formula	space group	expt.	method	remark	net moment [μB/atom]
pyrite FeS$_{2}$	Pa$\bar{3}$, No. 205	-	r2SCAN-L	-	0.00
Zr$_{2}$Ga	I4/mcm, No. 140	-	LAK	in its own antiferromagnetic order	0.00
Pd	-	-	optB86b-vdW	-	0.15
Ba$_{4}$Ru$_{3}$O$_{10}$	Cmce, No. 64	-	revPBE	in its own antiferromagnetic order	0.00
monoclinic CuF2	P21/c	-	PBEsol	in its own antiferromagnetic order	0.00
C1b MnNiSb	-	saturation moment per atom = 1.33 μB (C1_b half-Heusler)	optB88-vdW	-	1.33
MnSO$_{4}$	Cmcm, No. 63	-	SCAN	in its own antiferromagnetic order	0.00
Ni2In-type MnPtGa	-	net moment = 1.1 μB/atom (saturated by a field of about 0.5 T along c, from 2 to 50 K, by magnetometry, on a single crystal)	vdW-DF3-opt2	in its own antiferromagnetic order	0.00
filled skutterudite LaRu$_{4}$P$_{12}$	-	-	HSE06+D3	-	0.00
Cs$_{2}$KMnF$_{6}$	Fm$\bar{3}$m, No. 225	-	r2SCAN+D4	-	0.40
Eu	Im$\bar{3}$m, No. 229	-	optB88-vdW	in its own antiferromagnetic order	0.00
L12 ScPt$_{3}$	Pm$\bar{3}$m, No. 221	-	RPBE	-	0.00
Eu9MgB20O41S2	P63/m	-	revPBE	-	0.78
KV$_{4}$O$_{10}$	Cmcm, No. 63	-	RPBE	it relaxed far from the starting structure; in its own antiferromagnetic order	0.00
infinite-layer LaNiO$_{2}$	-	-	HSEsol	in its own antiferromagnetic order	0.00
spinel CoCr$_{2}$O$_{4}$	Fd$\bar{3}$m, No. 227	saturation moment per atom = 0.0257 μB (spinel)	LAK	-	0.43
CsCl-type LuPd	-	-	revPBE	-	0.00
Fe3Al	Fm-3m	saturation moment per atom = 1.3 μB	vdW-DF3-opt2	-	1.46
rock salt EuTe	-	-	PBE	-	3.50
cubic LaH$_{2}$	-	-	BEEF-vdW	-	0.00
CdCl2-type CoCl$_{2}$	R$\bar{3}$m, No. 166	-	AM05	it relaxed far from the starting structure	1.00
layered perovskite Sr$_{2}$RuO$_{4}$	I4/mmm, No. 139	-	optB88-vdW	in its own antiferromagnetic order	0.00
C15 GdFe$_{2}$	-	saturation moment per atom = 1.12 μB (C15)	vdW-DF3-opt2	-	1.32
C15 ZrMo$_{2}$	-	-	rVV10	-	0.00